MgWO4 (I41/a); MACE-MPA-0 (machine-learned potential); volume 11.6 Å³ per atom [experiment: MgWO4 (P2/c): volume 11.00 Å³/atom (diffraction)]
Rb₂AuCl (R-3m, No. 166), neutral point defect V_{Cl}, 28-atom cell, chemical potentials of the pure elements; optB86b-vdW (remark: doubtful: it includes the strain energy of another functional's geometry); formation energy 4.43 eV
Hg₃Se₂Te (Pmm2, No. 25), point defect In_{Hg} (site 4 of 4), on 1 of 12 sublattice sites; PET-MAD-S 1.6 (machine-learned potential); substitution energy -0.99 eV
MgScPtAu (F-43m, No. 216), point defect Ag_{Au}, on 1 of 16 sublattice sites; r2SCAN+D3(BJ)-ATM; density of states within about 0.4 eV of the Fermi level 0.470 states/eV per atom
CaV₂O₆(110) (C2/c, No. 15), 14.0 Å thick film; WC; ionization potential 6.61 eV
Li9BiSb2 (Immm), (001) surface, 6.9 Å film; LDA (remark: doubtful: it includes the strain energy of another functional's geometry); surface energy 0.67 J/m²
Ti2Sn (P63/mmc), (10-10) surface, 8.1 Å film; PBEsol; work function 4.23 eV
Zn₈SeTe₇ (Cm, No. 8), neutral point defect Znᵢ, 32-atom cell, chemical potentials of the pure elements; PBEsol; formation energy 1.76 eV
Sb10Se3 (R-3m), S substituting for Se (6-fold site), 1 in 12; LDA; density of states within about 0.4 eV of the Fermi level 0.160 states/eV per atom
V₃Ru (Fm-3m, No. 225); PET-OMAD-S (machine-learned potential); formation energy -0.30 eV per atom
Hg₅Se₃Te₂(100) (Imm2, No. 44), 8.9 Å thick film; HSEsol (remark: doubtful: the cells may differ in a second way, such as a distortion that only some of them made, so their differences needn't come from the stated change); ionization potential 5.65 eV
Ti₂RhNiSb₂ (R3m, No. 160); PBEsol (remark: without LO-TO splitting); highest zone-center phonon frequency 238 cm⁻¹